DFT results

PBEsol+U gives Fe5O7 (Cm) (remark: without LO-TO splitting) a highest phonon wavenumber at q = 0 (without LO–TO splitting) of 633 1/cm. r2SCAN gives InAgF4 (Cmmm) (remark: has imaginary modes; without LO-TO splitting) a highest phonon wavenumber at q = 0 (without LO–TO splitting) of 504 1/cm. r2SCAN+rVV10 predicts that NdRbTe2 (R-3m) (remark: without LO-TO splitting) has a highest phonon wavenumber at q = 0 (without LO–TO splitting) of 147 1/cm. r2SCAN predicts that O3-type VNaS2 (remark: without LO-TO splitting) has a highest phonon wavenumber at q = 0 (without LO–TO splitting) of 347 1/cm. r2SCAN predicts that aluminate sodalite Al6Cd4O12Te (remark: without LO-TO splitting) has a highest phonon wavenumber at q = 0 (without LO–TO splitting) of 874 1/cm. r2SCAN gives MnCoSb (Fm-3m) (remark: without LO-TO splitting) a highest phonon wavenumber at q = 0 (without LO–TO splitting) of 282 1/cm. r2SCAN gives LiHP2O6 (C2/c) (remark: has imaginary modes; without LO-TO splitting) a highest phonon wavenumber at q = 0 (without LO–TO splitting) of 1356 1/cm. r2SCAN+rVV10 predicts that beta-Al2Te3 (remark: without LO-TO splitting) has a highest phonon wavenumber at q = 0 (without LO–TO splitting) of 390 1/cm. r2SCAN+U gives WSnF5 (C2/c) (remark: has imaginary modes; without LO-TO splitting) a highest phonon wavenumber at q = 0 (without LO–TO splitting) of 575 1/cm. r2SCAN gives BaPt2P3 (P21/c) (remark: without LO-TO splitting) a highest phonon wavenumber at q = 0 (without LO–TO splitting) of 493 1/cm. r2SCAN predicts that BaBiAlO4 (P21/m) (remark: without LO-TO splitting) has a highest phonon wavenumber at q = 0 (without LO–TO splitting) of 770 1/cm. r2SCAN+U predicts that AgCrP2O8 (P-1) (remark: without LO-TO splitting) has a highest phonon wavenumber at q = 0 (without LO–TO splitting) of 1075 1/cm. r2SCAN gives γ-BiB3O6 (P21/c) (remark: without LO-TO splitting) a highest phonon wavenumber at q = 0 (without LO–TO splitting) of 1187 1/cm. When BiB3O6 (C2) is measured, the highest zone-centre phonon is 1484 cm⁻¹ (single crystal, 300 K, polarized infrared reflectivity). r2SCAN gives Er4Ba3O9 (R32) (remark: without LO-TO splitting) a highest phonon wavenumber at q = 0 (without LO–TO splitting) of 685 1/cm. r2SCAN gives NdPO4 (P21/c) (remark: without LO-TO splitting) a highest phonon wavenumber at q = 0 (without LO–TO splitting) of 1098 1/cm. r2SCAN gives cubic NbN (remark: has imaginary modes; without LO-TO splitting) a highest phonon wavenumber at q = 0 (without LO–TO splitting) of 384 1/cm.